According to r2SCAN+rVV10, BO4V (I-4) has a net magnetic moment of 0.0 μB per atom.

At the r²SCAN level, IrNaO8S2 (C2/m) shows a net magnetic moment of 0.0 μB per atom.

According to r²SCAN, Gd3NiSi2 (Pnma) (remark: the magnetic order is undecided) has a net magnetic moment of 3.7 μB per atom. In the lab, Gd3NiSi2 (Pnma) shows a net moment of 3.6 μB/atom (by magnetisation measurements, on an annealed sample).

According to r²SCAN, AlPtSc (P63/mmc) has a net magnetic moment of 0.0 μB per atom.

According to GGA-PBE, CrGaS2 (R-3m) has a net magnetic moment of 0.8 μB per atom.

At the r²SCAN level, Ba3CrTe5 (P63/mcm) shows a net magnetic moment of 0.0 μB per atom.

At the r2SCAN+rVV10 level, H2NbO6U (P21/c) shows a net magnetic moment of 0.0 μB per atom.

According to GGA-PBE, O6Ru2Sr (P-31m) has a net magnetic moment of 0.0 μB per atom.

According to r2SCAN+U, LiVCl3 (P6322) has a net magnetic moment of 0.0 μB per atom.

According to GGA-PBE, Na3Se4Ta (I-43m) has a net magnetic moment of 0.0 μB per atom.

According to r2SCAN+rVV10, AlCl5Cs2 (C2/m) has a net magnetic moment of 0.0 μB per atom.

At the r²SCAN level, zircon-type GeO4Pa (remark: the magnetic order is undecided) shows a net magnetic moment of 0.2 μB per atom.

According to r2SCAN+rVV10, MgZr2N2Cl4 (P-3m1) has a net magnetic moment of 0.0 μB per atom.

At the GGA-PBE level, O12Sc4Zr3 (R3) shows a net magnetic moment of 0.0 μB per atom.

According to r2SCANh, Cs4BiO3I (R3m) has a net magnetic moment of 0.0 μB per atom.

According to r2SCAN+U, Ni4O13Pr6 (Amm2) (remark: 4f moments left out) has a net magnetic moment of 0.0 μB per atom.

According to GGA-PBE, Lu4Nb2O11 (P2) has a net magnetic moment of 0.0 μB per atom.

At the r²SCAN level, N2PtTi6Zn (Fm-3m) shows a net magnetic moment of 0.1 μB per atom.

According to GGA-PBE, Ba3O9Os2 (R3m) has a net magnetic moment of 0.0 μB per atom.

At the r2SCAN+rVV10 level, Ca2CdS3 (P-3m1) shows a net magnetic moment of 0.0 μB per atom.

According to r²SCAN, O4PtRb2Sr (P2/c) has a net magnetic moment of 0.0 μB per atom.

At the r2SCAN+U level, Cr2FO3 (Pmn21) (remark: the magnetic order is undecided) shows a net magnetic moment of 0.8 μB per atom.

According to HSEsol, K5NaS3 (I-4m2) has a net magnetic moment of 0.0 μB per atom.

According to r²SCAN, Co5F14 (C2) has a net magnetic moment of 0.2 μB per atom.

At the r²SCAN level, GeIr (Cmc21) shows a net magnetic moment of 0.0 μB per atom.

According to HSEsol, Cs2CaBr4 (I4/mmm) has a net magnetic moment of 0.0 μB per atom.

According to r2SCAN+U, Co3Ge2LiO8 (C2/m) has a net magnetic moment of 0.0 μB per atom.

At the r2SCAN+U level, AsF5MnSr3 (P4/nmm) shows a net magnetic moment of 0.0 μB per atom.

At the r²SCAN level, AgAlS4Si (I-4) shows a net magnetic moment of 0.0 μB per atom.

At the r²SCAN level, Br6CdTh (P-31c) shows a net magnetic moment of 0.0 μB per atom.

According to r²SCAN, F2Li6MgMoO6 (Fm-3m) has a net magnetic moment of 0.0 μB per atom.

At the r²SCAN level, Ni3V (P63/mmc) shows a net magnetic moment of 0.0 μB per atom.